Experiment gives Mg0.4Zn0.6O (alloy, wurtzite, P63mc) an optical gap of 4.35 eV (film, 298 K, approximate, excitonic absorption edge, barrier layers, optical transmittance). HSE06@PBE gives ordered Mg0.4Zn0.6O [Imm2, No. 44] (biaxial ε∥ = +1.5%, (010) plane) a computed energy band gap of 3.2 eV.

DFT (PBEsol) gives PdNiGeSi [Pmn21] (-3% biaxial strain in the (001) plane) a computed energy band gap of 0.0 eV.

Experiment gives YbSe (Fm-3m) a band gap of 1.45 eV (upper end of a quoted experimental range). r2SCAN0 predicts that rock salt ytterbium monoselenide has a computed energy band gap of 2.0 eV.

As measured, unstrained CaTiO3 (Pnma) has a band gap of 3.49 eV. DFT (PBEsol) predicts that CaTiO3 (calcium titanate) [Pm-3m, No. 221] (using the PbTiO3 cell parameters) has a computed energy band gap of 1.8 eV.